| Formula | Space group | Case | Theory | Result | experiment |
|---|---|---|---|---|---|
| L12 YPd3 | Pm-3m, No. 221 | - | r2SCAN meta-GGA | D(E) averaged from about 0.2 eV below to about 0.2 eV above E_F 0.461 states/eV per atom; ⟨v_F⟩ 4.742 10⁵ m/s | - |
| TiTaN2 | P-6m2, No. 187 | with the lattice vectors of HfTaN2 | LDA (VWN) | D(E) averaged from about 0.2 eV below to about 0.2 eV above E_F 0.488 states/eV per atom; ⟨v_F⟩ 3.500 10⁵ m/s | - |
| tetragonal yttrium dicarbide | - | -2% strain applied along the [001] axis | PW91 | D(E) averaged from about 0.2 eV below to about 0.2 eV above E_F 0.250 states/eV per atom; ⟨v_F⟩ 9.495 10⁵ m/s; strain energy 8.757 meV/atom; applied uniaxial stress (σ > 0 for tension) -10.45 GPa | - |
| TiMo2 | P-3m1, No. 164 | - | r2SCAN meta-GGA | D(E) averaged from about 0.2 eV below to about 0.2 eV above E_F 0.994 states/eV per atom; ⟨v_F⟩ 4.072 10⁵ m/s; modulus of rigidity (Hill average) 70.20 GPa; Young's modulus (Voigt–Reuss–Hill average) 189.3 GPa; single-crystal elastic constant C11 305.6 GPa; single-crystal elastic constant C12 163.7 GPa | - |
| Ti2VCN2 | I4mm, No. 107 | - | GGA-PBEsol | D(E) averaged from about 0.2 eV below to about 0.2 eV above E_F 0.444 states/eV per atom; modulus of rigidity (Hill average) 206.0 GPa; Young's modulus (Voigt–Reuss–Hill average) 503.1 GPa; single-crystal elastic constant C11 562.1 GPa; single-crystal elastic constant C12 223.2 GPa; single-crystal elastic constant C13 124.3 GPa | - |
| fluorite-type LaH2 | Fm-3m | - | r2SCAN meta-GGA | D(E) averaged from about 0.2 eV below to about 0.2 eV above E_F 0.305 states/eV per atom; ⟨v_F⟩ 5.327 10⁵ m/s; modulus of rigidity (Hill average) 36.96 GPa; Young's modulus (Voigt–Reuss–Hill average) 93.00 GPa; single-crystal elastic constant C11 94.14 GPa; single-crystal elastic constant C12 49.09 GPa | - |
| rocksalt hafnium(III) nitride | - | biaxial ε_∥ = +3%, (001) plane | optB88-vdW | D(E) averaged from about 0.2 eV below to about 0.2 eV above E_F 0.319 states/eV per atom; ⟨v_F⟩ 10.37 10⁵ m/s; direction-averaged Drude plasma frequency 8.810 eV; in-plane Drude plasma frequency 8.674 eV; Drude plasma energy ħω_p along the c axis 9.075 eV; product of resistivity and electron mean free path, averaged over directions 6.947 10⁻¹⁶ Ω m² | HfN (Fm-3m): plasma energy 7.3 eV (film, 295 K, Drude-Lorentz fit to published optical spectra), plasma energy 8.01 eV (film, 295 K, Drude-Lorentz fit to published optical spectra) |
| LiMgPdCd | F-43m, No. 216 | - | GGA-PBEsol | D(E) averaged from about 0.2 eV below to about 0.2 eV above E_F 0.354 states/eV per atom; ⟨v_F⟩ 9.547 10⁵ m/s; modulus of rigidity (Hill average) 27.05 GPa; Young's modulus (Voigt–Reuss–Hill average) 72.51 GPa; single-crystal elastic constant C11 88.19 GPa; single-crystal elastic constant C12 69.32 GPa | - |
| CrC2 | P6222, No. 180 | - | GGA-PBE | D(E) averaged from about 0.2 eV below to about 0.2 eV above E_F 0.504 states/eV per atom | - |
| Ti2MoCN2 | I4/mmm, No. 139 | - | GGA-PBEsol | D(E) averaged from about 0.2 eV below to about 0.2 eV above E_F 0.429 states/eV per atom; modulus of rigidity (Hill average) 190.3 GPa; Young's modulus (Voigt–Reuss–Hill average) 475.6 GPa; single-crystal elastic constant C11 584.7 GPa; single-crystal elastic constant C12 260.8 GPa; single-crystal elastic constant C13 127.2 GPa | - |
| half-Heusler MgPdSb | - | - | LAK | D(E) averaged from about 0.2 eV below to about 0.2 eV above E_F 0.412 states/eV per atom; ⟨v_F⟩ 8.218 10⁵ m/s | - |
| fcc palladium | - | - | DFT-LDA | D(E) averaged from about 0.2 eV below to about 0.2 eV above E_F 2.124 states/eV per atom; ⟨v_F⟩ 2.966 10⁵ m/s; direction-averaged Drude plasma frequency 7.482 eV; product of resistivity and electron mean free path, averaged over directions 4.037 10⁻¹⁶ Ω m² | plasma energy 5.46 eV (Drude fit by eye to infrared optical constants) |
| B2 HfOs | - | - | r2SCAN meta-GGA | D(E) averaged from about 0.2 eV below to about 0.2 eV above E_F 0.145 states/eV per atom; direction-averaged Drude plasma frequency 4.004 eV; product of resistivity and electron mean free path, averaged over directions 27.80 10⁻¹⁶ Ω m² | - |
| CaScGeH | P-6m2, No. 187 | - | DFT-LDA | D(E) averaged from about 0.2 eV below to about 0.2 eV above E_F 0.140 states/eV per atom; modulus of rigidity (Hill average) 28.48 GPa; Young's modulus (Voigt–Reuss–Hill average) 74.32 GPa; ν_VRH 0.305; polycrystalline longitudinal sound velocity 5.275 km s⁻¹; aggregate shear-wave velocity V_S 2.796 km s⁻¹ | - |
| osbornite (titanium(III) nitride) | - | pressurized to 2.5 GPa | r2SCAN meta-GGA | D(E) averaged from about 0.2 eV below to about 0.2 eV above E_F 0.406 states/eV per atom; ⟨v_F⟩ 7.326 10⁵ m/s | - |
| Zr2HfCN2 | I4/mmm, No. 139 | with the lattice vectors of Ti2HfCN2 | DFT-LDA | D(E) averaged from about 0.2 eV below to about 0.2 eV above E_F 0.232 states/eV per atom | - |
| AgSn3 | P-6m2, No. 187 | - | PBE+D3(BJ) | D(E) averaged from about 0.2 eV below to about 0.2 eV above E_F 0.454 states/eV per atom | - |
| Li (elemental lithium) | Im-3m, No. 229 | biaxial ε_∥ = +1.6%, (001) plane | DFT-LDA | D(E) averaged from about 0.2 eV below to about 0.2 eV above E_F 0.476 states/eV per atom; ⟨v_F⟩ 8.208 10⁵ m/s; direction-averaged Drude plasma frequency 6.849 eV; in-plane Drude plasma frequency 6.822 eV; Drude plasma energy ħω_p along the c axis 6.904 eV; product of resistivity and electron mean free path, averaged over directions 8.944 10⁻¹⁶ Ω m² | unstrained Li (Im-3m): plasma energy 6.4 eV (by fitting optical data), plasma energy 6.4 eV (Drude fit to optical data) |
| HfTi3N4 | Cmmm, No. 65 | - | GGA-PBE | D(E) averaged from about 0.2 eV below to about 0.2 eV above E_F 0.423 states/eV per atom | - |
| MgGeP2 | R-3m | - | r2SCAN meta-GGA | D(E) averaged from about 0.2 eV below to about 0.2 eV above E_F 0.432 states/eV per atom; ⟨v_F⟩ 5.680 10⁵ m/s | - |
| RhCu | P3m1, No. 156 | with the lattice vectors of AlCu | DFT-LDA | D(E) averaged from about 0.2 eV below to about 0.2 eV above E_F 1.142 states/eV per atom; ⟨v_F⟩ 3.073 10⁵ m/s | - |
| AlB2-type magnesium diboride | - | - | GGA-PBEsol | D(E) averaged from about 0.2 eV below to about 0.2 eV above E_F 0.233 states/eV per atom; ⟨v_F⟩ 8.437 10⁵ m/s; modulus of rigidity (Hill average) 119.1 GPa; Young's modulus (Voigt–Reuss–Hill average) 283.1 GPa; single-crystal elastic constant C11 428.0 GPa; single-crystal elastic constant C12 59.74 GPa | shear modulus 115.3 GPa (ceramic, resonant ultrasound spectroscopy), Young's modulus 385 GPa (single crystal, 60 mN load, inclusion grains in sintered sample, nanoindentation) |
| MoAs (molybdenum monoarsenide) | I41md, No. 109 | - | GGA-PBEsol | D(E) averaged from about 0.2 eV below to about 0.2 eV above E_F 0.705 states/eV per atom; ⟨v_F⟩ 3.414 10⁵ m/s; modulus of rigidity (Hill average) 90.48 GPa; Young's modulus (Voigt–Reuss–Hill average) 236.6 GPa; single-crystal elastic constant C11 323.2 GPa; single-crystal elastic constant C12 172.9 GPa | - |
| Ti3W3Al2 | R32 | - | GGA-PBEsol | D(E) averaged from about 0.2 eV below to about 0.2 eV above E_F 1.115 states/eV per atom; modulus of rigidity (Hill average) 69.40 GPa; Young's modulus (Voigt–Reuss–Hill average) 184.8 GPa; single-crystal elastic constant C11 271.6 GPa; single-crystal elastic constant C12 133.7 GPa; single-crystal elastic constant C13 139.5 GPa | - |
| B2 ScCu | Pm-3m | - | GGA-PBEsol | D(E) averaged from about 0.2 eV below to about 0.2 eV above E_F 0.686 states/eV per atom; ⟨v_F⟩ 4.768 10⁵ m/s | - |
| WNbCSi | Pmm2, No. 25 | with the lattice vectors of WMoCSi | revTPSS | D(E) averaged from about 0.2 eV below to about 0.2 eV above E_F 0.560 states/eV per atom; ⟨v_F⟩ 3.533 10⁵ m/s | - |
| TaP (tantalum monophosphide) | P63/mmc, No. 194 | with the lattice vectors of VP | GGA-PBE | D(E) averaged from about 0.2 eV below to about 0.2 eV above E_F 0.322 states/eV per atom | - |
| CsCl-type RuTi | - | - | RPBE | D(E) averaged from about 0.2 eV below to about 0.2 eV above E_F 0.256 states/eV per atom; ⟨v_F⟩ 6.906 10⁵ m/s; direction-averaged Drude plasma frequency 4.562 eV; product of resistivity and electron mean free path, averaged over directions 16.28 10⁻¹⁶ Ω m² | - |
| AgAl | P2/m, No. 10 | - | DFT-LDA | D(E) averaged from about 0.2 eV below to about 0.2 eV above E_F 0.333 states/eV per atom | - |
| TiMoN | I41md, No. 109 | - | DFT-LDA | D(E) averaged from about 0.2 eV below to about 0.2 eV above E_F 0.765 states/eV per atom | - |
| NbCu | I41/amd, No. 141 | - | GGA-PBEsol | D(E) averaged from about 0.2 eV below to about 0.2 eV above E_F 1.096 states/eV per atom; ⟨v_F⟩ 2.859 10⁵ m/s; direction-averaged Drude plasma frequency 4.897 eV; in-plane Drude plasma frequency 4.117 eV; Drude plasma energy ħω_p along the c axis 6.168 eV; product of resistivity and electron mean free path, averaged over directions 8.045 10⁻¹⁶ Ω m² | - |
| Heusler LiIrGa2 | - | pressurized to 9 GPa | r2SCAN meta-GGA | D(E) averaged from about 0.2 eV below to about 0.2 eV above E_F 0.328 states/eV per atom; ⟨v_F⟩ 9.115 10⁵ m/s | - |